SnPbVTi2C2 (#156) was studied in r2SCAN (remark: the magnetic order is undecided), where its site magnetic moment (max.) equals 0.08 Bohr magnetons, its magnetization equals 0.04 T, its abs(P(E_F)) equals 5 % and its ferromagnetic stabilization energy relative to the lowest competing magnetic order equals 2.1 meV per magnetic atom.

ZnRu2Y3N (#227) was studied in r2SCAN, where its site magnetic moment (max.) equals 0.08 Bohr magnetons, its magnetization equals 0.00 T, its abs(P(E_F)) equals 0.00 % and its ferromagnetic stabilization energy relative to the lowest competing magnetic order equals -11 meV per magnetic atom.

Within r2SCAN+U, Mn3NiGe4O16 (#71) is found to have a site magnetic moment (max.) of 2.57 Bohr magnetons, a magnetization of 0.00 T and a ferromagnetic stabilization energy relative to the lowest competing magnetic order of -7 meV per magnetic atom.

Within r2SCAN+rVV10, β-MnO2 (P42/mnm) is found to have a site magnetic moment (max.) of 2.38 Bohr magnetons, a magnetization of 0.00 T and a ferromagnetic stabilization energy relative to the lowest competing magnetic order of -60 meV per magnetic atom. Experiment gives it an ordered moment of 2.34 μB (for Mn).

V2HfN3 (#12) was studied in r2SCAN, where its site magnetic moment (max.) equals 1.69 Bohr magnetons, its magnetization equals 0.01 T and its abs(P(E_F)) equals 33 %.

Mn8Ca3SrO16 (#6) was studied in HSEsol, where its site magnetic moment (max.) equals 3.31 Bohr magnetons, its magnetization equals 0.00 T and its ferromagnetic stabilization energy relative to the lowest competing magnetic order equals -61 meV per magnetic atom.

Within r2SCAN+U, Mn5O8 (#186) (remark: the magnetic order is undecided) is found to have a site magnetic moment (max.) of 3.91 Bohr magnetons, a magnetization of 1.58 T and a ferromagnetic stabilization energy relative to the lowest competing magnetic order of 1 meV per magnetic atom. Experimentally, Mn5O8 (C2/m) has an ordered moment of 3.8 μB (for Mn, 9 K, neutron powder diffraction).

Within r2SCAN, Pd4IrCo4 (#194) (remark: the magnetic order is undecided) is found to have a site magnetic moment (max.) of 2.18 Bohr magnetons, a magnetization of 0.08 T, an abs(P(E_F)) of 3 % and a ferromagnetic stabilization energy relative to the lowest competing magnetic order of -1 meV per magnetic atom.